Computed values

With r²SCAN, we obtain for cubic AlLaO3 (uniaxially strained by -1.5% along [111]) a calculated smallest direct gap of 4.052 eV. In the lab, unstrained AlLaO3 (rhombohedral perovskite, R-3c) shows a band gap of 5.5 eV (single crystal, 300 K, VUV optical absorption).
Calculations on SnMg2GeO6 (R3, #146) with GGA-PBE yield a calculated smallest direct gap of 3.095 eV.
Calculations on Zn2STe (P3m1, #156) with GGA-PBE yield a calculated smallest direct gap of 0.377 eV.
With GGA-PBEsol, we obtain for Ti2PbBaO6 (P4mm, #99) a calculated smallest direct gap of 2.099 eV.
Calculations on GeSi3 (P-4m2, #115) with AM05 yield a calculated smallest direct gap of 0.627 eV.
With HSE06@PBE, we obtain for SnGe2SiO8 (Cmm2, #35) (-2% (001) biaxial strain) a calculated smallest direct gap of 3.454 eV.
Calculations on BiBaNa (P-62m, #189) (+0.75% (0001) biaxial strain) with GGA-PBEsol yield a calculated smallest direct gap of 0.323 eV.
With PBE0@PBE, we obtain for SiO2 (P6222) (-1.5% biaxial strain in the (0001) plane) a calculated smallest direct gap of 8.339 eV. Measurements on unstrained SiO2 (P42/mnm) find an optical gap of 8.75 eV (single crystal, 290 K, optical absorption threshold).
Calculations on zinc-blende InP (F-43m, #216) with PBE0 yield a calculated smallest direct gap of 1.730 eV. When InP (F-43m) is measured, the band gap is 1.29 eV (zincblende, 300 K).
With HSE, we obtain for antifluorite K2Te (P = 1 GPa) a calculated smallest direct gap of 3.044 eV.
With GGA-PBEsol, we obtain for Ta2BaLi2O7 (I4/mmm, #139) (uniaxially strained by +1.5% along [110]) a calculated smallest direct gap of 2.441 eV.
Calculations on ZnCd3Te4 (Cm, #8) (-1.5% (001) biaxial strain) with r²SCAN yield a calculated smallest direct gap of 1.220 eV.